Q: What does r2SCAN+rVV10 give for Tl2PtSe2 in Pbam?
A: The ρ is 9.80 g/cc, the energy above the convex hull of competing phases is 11 meV/atom and the energy of cohesion is 3.66 eV/atom.

In experiments on BaSe3 (P-421m), the volume is 28.15 Å³/atom (diffraction).
Q: What does r2SCAN+rVV10 give for barium triselenide in P-42_1m?
A: The volume per atom is 28.2 Å³ per atom.

Q: What does r2SCAN+D4 give for BNH in Cm?
A: The volume per atom is 8.9 Å³ per atom.

Task: estimate the r2SCAN+rVV10 result for KAu8Ga14 in I4mm.
Answer: magnetic moment per atom 0.00 μB/atom

Q: What does DD-r2SCANH with spin-orbit coupling give for silver metasilicate in Cmc2_1?
A: The excess of the smallest direct bandgap over the fundamental bandgap at the DD-r2SCANH level is 0.31 eV.

Task: estimate the DFT (r2SCAN) result for a (10-10)-oriented hexagonal Laves phase WBe2 surface.
Answer: E_surf 3.51 J/m^2

Q: What does DFT (r2SCAN) give for Ce2AuP2O in P-1?
A: The formation enthalpy is -1.90 eV/atom.

Q: What does Boltzmann equation in PET-MAD, on a structure that the potential relaxed and DFT didn't give for tantalum oxynitride in P2_1/c (temperature: 300)?
A: The relative coherence contribution to the lattice thermal conductivity at 300 K (BTE, machine-learned potential) is 1.50 %, the four-phonon scattering fraction for heat-carrying phonons at 300 K (BTE, MLIP) is 2.5 %, the phonon mean free path at 50% cumulative lattice thermal conductivity at 300 K (BTE, machine-learning potential) is 50.7 nm, the lattice thermal conductivity along the a axis at 300 K from the Boltzmann transport equation with a machine learning interatomic potential is 20.07 W/mK, the κL along b at 300 K (BTE, MLIP) is 22.10 W/mK and the lattice thermal conductivity κL in the c direction at 300 K from the phonon BTE with a machine learning interatomic potential is 20.93 W/mK.

Q: What does a calculation of effective masses (r2SCAN on HSE06's structure, without spin-orbit coupling) give for Zr3SnO8 in P2?
A: The vertical energy spacing from the valence band edge to the next band below is 0.21 eV.

Task: estimate the r2SCAN+D4 result for BiAsO3 in P21.
Answer: frequency of the lowest Γ-point optical mode 55 1/cm, highest phonon frequency at Γ with the non-analytical term correction 749 1/cm and total (electronic + ionic) dielectric constant normal to the layers 12.34

Task: estimate the DFT (r2SCAN) result for Ni17BeGe6 in P4/nmm.
Answer: magnetic moment per atom 0.00 μB/atom

Task: estimate the r2SCAN+rVV10 result for Rb8HfS4 in F-43m.
Answer: T_vis (daylight, 200 nm thick film) 9 %, localised surface plasmon Q factor (−ε1/ε2) for 555 nm light 0.00, R at 555 nm 8 % and reflectance contrast between polarisations at 555 nm 0 points

Task: estimate the PBEsol, with independent particles result for LaAsO in Cmcm (gap: HSE06).
Answer: thickness giving an optical density (OD) of 3 at a wavelength of 193 nm 57 nm, 193 nm refractive index (RI) of the film 1.79 and k (film, λ = 193 nm) 1.87

Q: What does DFT (r2SCAN) give for NdDyBiO4Br in P4mm (remark: 4f moments left out)?
A: The magnetic moment per atom is 0.00 μB/atom.

Q: What does DFT (r2SCAN) give for a (10-13)-oriented ScHfB4 surface in P6/mmm?
A: The E_surf is 3.10 J/m^2.

Q: What does r2SCAN+rVV10 give for a (001)-oriented SnONH surface in Pnma?
A: The E_surf is 1.44 J/m^2.

Task: estimate the DFT-PBEsol result for CaSc3V2Mo2C8 in P3m1.
Answer: magnetic moment per atom 0.00 μB/atom

Q: What does DFT (r2SCAN) give for a (11-21)-oriented hexagonal vanadium disilicide surface?
A: The E_surf is 2.05 J/m^2.

Task: estimate the r2SCAN+U result for LiBaV2Si4O12 in C2/m.
Answer: ρ 4.05 g/cc and energy above the convex hull of competing phases 86 meV/atom

Q: What does DFT (r2SCAN) give for MgCoB4 in Cmmm?
A: The volume per atom is 8.4 Å³ per atom.

Q: What does DFT (r2SCAN) give for a (10-2)-oriented FeCoSi2 surface in P2_1?
A: The E_vac − EF is 4.74 eV.

Q: What does r2SCAN+U+rVV10 give for CuBeF4 in P21/c?
A: The energy above the convex hull of competing phases is 30 meV/atom.

Task: estimate the DFT (r2SCAN) result for a (210)-oriented Ni2FeO4 surface in Fd-3m.
Answer: E_surf 1.60 J/m^2

Q: What does r2SCAN, Reuss's bound at 300 K give for Ag4Zn in I4/m?
A: The bulk modulus in the Reuss approximation at T = 300 K from the r2SCAN meta-GGA is 93.9 GPa.